Crystal	Space group	lab value	Method	Formation energy per atom [eV/atom]
MnP-type PtGe	-	formation enthalpy -91 kJ/mol, or -0.47 eV per atom (by direct synthesis calorimetry)	r²SCAN+rVV10	-0.49
monoclinic Zn$_2$V$_4$O$_9$	C2/m, no. 12	-	r²SCAN+U	-2.22
orthorhombic TiWRe	Cmcm, no. 63	-	r2SCAN	-0.36
orthorhombic NiTeO$_3$	Pnma, no. 62	-	r²SCANh	-1.20
hexagonal LiTaO$_2$	P6$_3$/mmc, no. 194	-	r²SCAN+D4	-2.63
monoclinic AgCdGaS$_3$	Cm, no. 8	-	r2SCAN	-0.66
Co3Ni13	Amm2	-	r²SCAN+rVV10	0.03
cubic Rb$_2$Sn$_2$O$_3$	I2$_1$3, no. 199	-	r²SCAN+rVV10	-1.62
Mg3SeS2	P-3m1	-	r2SCAN	-1.59
trigonal KIn$_2$Sn$_3$	P$\bar{3}$m1, no. 164	-	r²SCAN+rVV10	-0.08
tetragonal Cs$_2$Cu$_2$TiSe$_4$	P4$_2$/mcm, no. 132	-	r2SCAN	-1.14
MgSn(CO3)2	R-3	-	optB86b-vdW	-1.80
tetragonal Al$_2$GeSe	P$\bar{4}$m2, no. 115	-	HSE06	-0.42
orthorhombic YIrAl	Pnma, no. 62	-	r2SCAN	-1.02
In2AsP	P-4m2	-	B3LYP	-0.38
triclinic CuIn$_3$Se$_5$	P1, no. 1	-	HSE06+D3	-0.58
tetragonal CaCdSe$_2$	P4/nmm, no. 129	-	r²SCAN+rVV10	-1.49
Sr3Rh2O7	Ccce	-	r2SCAN	-2.06
tetragonal BeZnGe$_2$As$_4$	I$\bar{4}$2m, no. 121	-	r²SCAN+rVV10	-0.21
trigonal HfSe$_2$	P$\bar{3}$m1, no. 164	-	HSE06+D3	-1.53
orthorhombic MgHgSe$_2$	Pmn2$_1$, no. 31	-	r²SCANh	-0.89
orthorhombic ZrNbP	Pnma, no. 62	-	r2SCAN	-1.20
BeHgGe2P4	I-4	-	r2SCAN	-0.14
Ca2TeCl2	P-3m1	-	r²SCAN+rVV10	-2.42
orthorhombic LiZn$_2$F$_5$	Cmcm, no. 63	-	r2SCAN	-2.70
monoclinic MoTeSe	Cm, no. 8	-	r²SCAN+rVV10	-0.52
monoclinic CaMg$_2$Al$_2$N$_4$	Cm, no. 8	-	HSE06	-1.13
monoclinic Bi$_6$Zn$_2$Ru$_8$O$_{27}$	C2, no. 5	-	r2SCAN	-1.22
NiTi2O5	Cmcm	-	r²SCAN+U	-2.75
CuCdAuSiSe4	I-4	-	r2SCAN	-0.38
hexagonal Cs$_2$SnGe$_3$O$_9$	P6$_3$/m, no. 176	-	r2SCAN	-1.94
monoclinic Ba$_2$Ag$_2$Te$_3$	C2/m, no. 12	-	r2SCAN	-1.24